Calculated properties

* tetragonal CdSc2S4 (P-42m): r²SCAN mean electron mass 0.43 m_e
* monoclinic copper aluminium ditelluride (CuAlTe2) (Pm): rVV10 bulk modulus 26 GPa
* tetragonal MgB2GeN4 (I-42m), -1.2% uniaxial deformation along [100]: G0W0+BSE refractive index at 589 nm with excitons 2.288
* MgHg3ZnTe5 (R3m), at 4.5 GPa: GGA-PBEsol (remark: without LO-TO splitting) top optical phonon 299 cm-1
* cubic MgNbCuNi (F-43m): SevenNet-l3i5 (machine-learned potential) longitudinal speed of sound in a polycrystal 5.217 km/s, transverse speed of sound in a polycrystal 2.483 km/s, elastic Debye temperature 341.6 K
* rhombohedral In2Al5As4P3 (R3m): SCAN+rVV10 mean electron mass 0.34 m_e
* tetragonal NaTiSe2 (I-4m2): LDA density of states within about 0.2 eV of the Fermi level 0.762 states/eV per atom, mean Fermi velocity 2.078 10⁵ m/s, spin polarisation near the Fermi level 23.69 %, largest spin moment on one atom 0.489 μB
* orthorhombic GeSi2 (Fddd): AM05 density of states within about 0.2 eV of the Fermi level 0.417 states/eV per atom
* Sr2Rh3Al (R-3m): GGA-PBEsol phonon-limited resistivity at 300 K 26.7 μΩ cm
* NbCd2 (P6/mmm): MACE-MPA-0 (machine-learned potential) (remark: without LO-TO splitting) top optical phonon 164 cm-1
* Pd2Si (P4/nmm): GGA-PBEsol elastic constant C33 358.1 GPa, elastic constant C44 51.23 GPa, Drude plasma energy (mean over directions) 3.390 eV, Drude plasma energy (in the basal plane) 3.486 eV, Drude plasma energy (along c) 3.188 eV, resistivity times mean free path, ρλ (mean over directions) 30.37 10⁻¹⁶ Ω m²; vs experimental value: Pd2Si (P-62m): plasma energy 2.8 eV (Drude fit to optical constants)
* monoclinic KRhTe2 (C2/m): r²SCAN highest zone-centre vibration of the computed cell 194.0 cm⁻¹
* tetragonal Ca3Pd2Au (P4/mmm): LDA (remark: doubtful: it includes the strain energy of another functional's geometry) energy of formation -0.71 eV/atom
* Sr3GeO (Imma), on the lattice of Ba3GeO: r²SCAN computed band gap 0.49 eV
* Ge5SSe3Te (R3m), +0.5% biaxial strain in the (0001) plane: HSE computed smallest direct gap 0.854 eV, energy relative to the unstrained cell 0.356 meV/atom, mean in-plane stress, positive in tension 0.489 GPa
* monoclinic Lu2ScCo3C6 (C2): r²SCAN volume 11.0 Å³/atom
* orthorhombic Ti2V2CN3 (Cmmm): LDA density of states within about 0.2 eV of the Fermi level 0.518 states/eV per atom
* monoclinic Sb4S5 (P21): r2SCAN+D3(BJ) (remark: doubtful) mean electron mass 1.22 m_e
* triclinic Ag2Mg2In2TeSe5 (P1): HISS+SOC volume 28.3 Å³/atom
* rhombohedral CaPdBi2O6 (R3): r²SCAN (remark: without LO-TO splitting) top optical phonon 640 cm-1
* cubic K2NaAs (F-43m): GGA-PBEsol mean electron mass 0.09 m_e
* orthorhombic ordered Ba0.5Ca0.5Se3 (Amm2): r²SCAN mean distance from Ca to its 10 nearest neighbours 3.342 Å
* hexagonal Cu3Ag3Al2 (P-62m), cell parameters taken from Au3Ag3Al2: GGA-PBEsol resistivity from phonons at 300 K (in the basal plane) 16.24 μΩ cm, resistivity from phonons at 300 K (along c) 12.03 μΩ cm, electron-phonon coupling constant λ 0.356, electrons' mean free path at 300 K 11.11 nm
* SnGe7C2 (I-4m2), +2% biaxial strain in the (100) plane: vdW-DF-cx energy relative to the unstrained cell 6.810 meV/atom, mean in-plane stress, positive in tension 1.735 GPa